Computed values

monoclinic ZrO2 (P21/c), (001) surface, 7.8 Å film by DFT (PBE) => electron affinity 3.24 eV [measured: ZrO2 (phase not stated): electron affinity = 2.4 eV]
AgLi₂P (No. 194) by PET-OMat-S (machine-learned potential) => lowest optical phonon at the zone centre (negative if imaginary) 45.21 cm⁻¹
Sc4InN5 (I4/m), (001) surface, 9.1 Å film by DFT (PBE) => surface energy 1.05 J/m²
H₂MnO₂, 2D form by DFT (LDA) => ionization potential 1.39 eV
PdSe(101̄0) slab (No. 194), 6.6 Å slab by DFT (PBEsol) => mean distance to the nearest neighbour 2.556 Å, distance between the film's outermost nuclei 5.286 Å, shortest distance between two atoms 2.549 Å
AlGaP₂ (No. 8) by DFT (r2SCAN) (remark: doubtful: it includes the strain energy of another functional's geometry) => formation energy -0.63 eV per atom
GaInPAs (No. 160), neutral missing In atom, 28-atom cell, chemical potentials of the pure elements by PET-OMat-S (machine-learned potential) => formation energy 2.42 eV
laurionite-type HPbOBr(100) slab, 7.3 Å slab by hybrid DFT (HSE06) => ionization potential 7.18 eV
NbN (I41md), (110) surface, 9.3 Å film by DFT (PBE) => ionization potential 2.98 eV
AlInO₃ (No. 12) by DFT (PBEsol) => volume 11.9 Å³ per atom
cotunnite-type CaH₂, neutral missing H atom (11-fold site), calculated in a cell of 24 atoms by PW91 (remark: doubtful) => net spin moment of the cell 1 μB, largest spin moment on one atom 0.029 μB
ZnO, (101̄0)-cut slab, ca. 11 Å thick, outermost zinc exchanged for cadmium by PBE0@PBE => electron affinity 4.25 eV
Pt₂Pd₂SiGe₃ (No. 107) by DFT (r2SCAN) => formation energy -0.40 eV per atom
Ge₃Si₃N₈ (No. 5), Bi incorporated on the Si sublattice (site 2 of 2), sublattice concentration 1/6 by LAK => computed widest gap near the Fermi level 1.265 eV, computed gap between filled and empty levels 0.392 eV
SnSiGeO₆ (No. 1) by MACE-MPA-0 (machine-learned potential) => bulk modulus 30 GPa
SnAu (No. 63), As incorporated on the Sn sublattice, -1.5% biaxial strain in the (112̄0) plane, 1/16 doping by PET-MAD-S 1.6 (machine-learned potential) => substitution energy 0.58 eV
zinc-blende AlP (F-43m), (110) surface, 9.7 Å film by HSE06@PBE => electron affinity 4.45 eV
TaHfN₂(112̄0) slab (No. 187), 6.0 Å slab by DFT (PBEsol) => work function 4.10 eV
Ti₂SrBaO₆ (No. 99), neutral missing O atom (site 4 of 4), calculated in a cell of 30 atoms by DFT (PBE) (remark: doubtful: the moment doesn't fit the electron count, so bands are partly filled on this k-mesh) => net spin moment of the cell 1.019 μB, largest spin moment on one atom 0.091 μB
MoW₃SSe₇ (No. 156), neutral missing W atom (site 1 of 3), calculated in a cell of 36 atoms by r2SCAN+D3(BJ) (remark: doubtful: the moment doesn't fit the electron count, so bands are partly filled on this k-mesh) => net spin moment of the cell 0.685 μB, largest spin moment on one atom 0.084 μB
AlTa(112̄0) slab (No. 166), 8.8 Å slab by DFT (PBEsol) => density of states within about 0.2 eV of the Fermi level 0.756 states/eV per atom
SnHfZn₂O₆ (No. 146), neutral missing Hf atom, 40-atom cell, chemical potentials of the pure elements by DFT (r2SCAN) => formation energy 17.09 eV
NiAs-type PtSn (P63/mmc), Ag substituting for Pt, 25% Ag by DFT (r2SCAN) => density of states within about 0.4 eV of the Fermi level 0.401 states/eV per atom
Ga₂In₂SSe₃ (No. 156) by DFT (LDA) => computed widest gap near the Fermi level 0.429 eV, computed gap between filled and empty levels 0.429 eV
MoCrN₂(101̄0) slab (No. 194), 9.6 Å slab by DFT (PBE) (remark: doubtful) => density of states within about 0.2 eV of the Fermi level 0.677 states/eV per atom
SnGePCl (Pmn21) by rev-vdW-DF2 => hole mass (harmonic mean over directions) 0.461 m_e
Rh₃Si₂(0001) slab (No. 164), 10.1 Å slab by optB88-vdW => work function 4.85 eV
NiCuAl (Cm) by EAM (force field) (remark: doubtful: it relaxed to a cell whose proportions differ from the given one's by over 8%) => volume 13.2 Å³ per atom
Ti₂LaKO₆(100) slab (No. 121), 11.1 Å slab by DFT (PBE) => ionization potential 5.94 eV
fluorite-type Al₂Au, Zn incorporated on the Au sublattice, sublattice concentration 1/16 by DFT (PBEsol) (remark: doubtful) => density of states within about 0.4 eV of the Fermi level 0.320 states/eV per atom
Ga₄In₂Au₃(101̄0) slab (No. 164), 7.7 Å slab by PBE+D3(BJ) (remark: doubtful: it includes the strain energy of another functional's geometry) => surface energy 1.03 J/m²
Ni₂SiO₄ spinel by DFT (r2SCAN) (remark: doubtful) => largest spin moment on one atom 1.661 μB [measured: Ni2SiO4 (Pnma): ordered moment = 2.08 μB (for Ni, the larger of two sites' moments, at 2 K, by neutron diffraction, on a powder)]